Computed values

crystal, symmetry, case, theory, result, expt.
tantalum niobium phosphide TaNb2P3, "C2, no. 5", -, BLYP, heat of formation -0.9 eV/atom, -
BN, "F-43m, no. 216", ε_biax = +3% in the (111) plane, GFN1-xTB (tight binding), average volume per atom 6 Å³ per atom, unstrained BN (F-43m): volume = 5.91 Å³/atom (diffraction)
ordered InSe0.75S0.25, "P3m1, no. 156", -, GW (G0W0 from PBE), computed direct band gap 0.965 eV, -
WMoO6, P4/n, -, PBEsol, unit cell dimension a 5.186 Å; length of lattice vector c 7.991 Å; calculated density 5.807 g/cm^3; average nearest-neighbour interatomic distance 1.805 Å; shortest O nearest-neighbour distance 1.712 Å; maximum distance from O to its first-shell neighbors 1.898 Å, -